r2SCAN-L run on AgTeO (P1), (001) plane strained biaxially by -1% finished: calculated electronic band gap = 1.18 eV
r2SCAN run on magnesium mercury telluride (Mg₃HgTe₄) (Pm), keeping the Cd₃HgTe₄ lattice finished: average nearest-neighbor distance = 2.833 Å, avg. NN distance at the Mg site (4 neighbors) = 2.831 Å
SevenNet-0 (machine-learned potential) run on barium strontium oxide (Ba₂SrO₃) (Immm) (remark: without LO-TO splitting) finished: highest optical phonon frequency at Γ = 309 cm⁻¹
PBEsol run on Ti3Cu2Pd (P4/mmm) finished: density of states N(E) averaged over approximately E_F ± 0.2 eV = 1.280 states/eV per atom, free-carrier plasma energy averaged over all directions = 5.381 eV, intraband plasma frequency ω_p (E ∥ ab) = 5.756 eV, Drude ħω_p (c-axis component) = 4.538 eV, bulk resistivity × MFP, directional mean = 6.102 10⁻¹⁶ Ω m², resistivity–mean free path product in the basal plane = 5.379 10⁻¹⁶ Ω m²
r2SCAN run on Mg-Ag compound Mg₅Ag (R32) finished: cell volume per atom = 20.7 A^3/atom
PBEsol run on Mn-Co-Zn compound MnCoZn₄ (P4/mmm), uniaxial strain ∥ [100]: -1% finished: magnetic moment per atom = 0.42 μB per atom
HSE12s run on Rb₂K₂SeS (Pmn2₁) finished: longitudinal acoustic velocity (polycrystalline average) = 3.282 km s⁻¹, transverse elastic wave velocity in the polycrystal = 1.805 km s⁻¹, Θ_D (elastic) = 184.0 K
PBEsol run on calcium palladium oxide (CaPdO₃) (P6₃mc) finished: calculated electronic band gap = 1.49 eV
Stillinger-Weber (force field) run on 15R-ZnS (R3m), (0001) plane strained biaxially by +3% finished: cell volume per atom = 20.3 A^3/atom [measured: unstrained ZnS (15-layer polytype, R3m): volume 19.85 Å³/atom (diffraction)]
HSE06 run on Ti6Se5O (P-62m) (remark: doubtful: the cell and its end members may not have kept one structure) finished: mixing energy relative to TiO and TiSe in the P6̄m2 structure = 180.3 meV atom⁻¹
WC run on Hg₆SSe₂Te₃ (P3m1) (remark: doubtful: it includes the strain energy of another functional's geometry) finished: ΔH_f = -0.18 eV atom⁻¹
Stillinger-Weber (force field) run on Cd₅STe₄ (I4̄), sheared by +3.38% between the [001] and [110] axes finished: softest optical mode frequency at q = 0 (negative if unstable) = 73.03 cm⁻¹